compound	space group	system	functional	result	experimental value
TaWMo	I4mm	-	HISS+SOC	electronic density of states near the Fermi level (within about 0.2 eV) 0.358 states/eV per atom; mean magnitude of the group velocity on the Fermi surface 7.379 10⁵ m/s	-
Si2C (110) surface	I41/amd	film thickness 8.0 Å	non-SCC DFTB (tight binding)	γ_surf 1.79 J/m2	-
Ta2N	P-31m	Se substituting for N (site 2 of 2), 1 in 9	TM	electronic density of states near the Fermi level (within about 0.4 eV) 0.422 states/eV per atom	-
tetragonal PbTiO3	P4mm	Ru_Ti center, 1 out of 8	v2-sregTM	net spin magnetization integrated over the cell 2 μ_B; highest spin magnetic moment among all atomic sites 1.312 μ_B	-
V15Ru	Pm-3m	neutral Vac_V center (site 3 of 4), Ru-rich limit, 32-atom supercell	r2SCAN	E_form 2.82 eV	-
CsNaZnS2	C2/c	-	r2SCAN	computed band-gap energy 3.11 eV	-
PtPdNi2	-	thin film exposing the (11-20) face, about 8 Å thick, with iron in place of the outermost palladium	PBEsol	net magnetic moment μ 0.79 μB/atom	-
W2O3I4	C2/m	-	r²SCAN+rVV10	cell parameter a 15.05 Å; lattice parameter b 7.511 Å; lattice parameter c 9.348 Å; density 6.602 g cm⁻³; mean NN distance 2.266 Å; interaxial angle β in the conventional cell 118.5 deg	b = 7.488 Å (single crystal, 100 K, single-crystal X-ray diffraction, on the paper's own axes)
BaPtAs2O8	C2/m	neutral Ar_i center, 36-atom supercell, referenced to the pure elements	HSE06	E_form 2.00 eV	-
MgCd3SeTe3	P3m1	(11-20) surface, 9.0 Å film	PBEsol	γ_surf 0.25 J/m2	-
Ni2Cu7 (10-10) surface	P-31m	film thickness 3.7 Å	r²SCAN+rVV10	workfunction 4.44 eV	-
Ti3NbC2N2	R3m	-	PET-MAD-S 1.6 (machine-learned potential)	bulk modulus B 251 GPa	-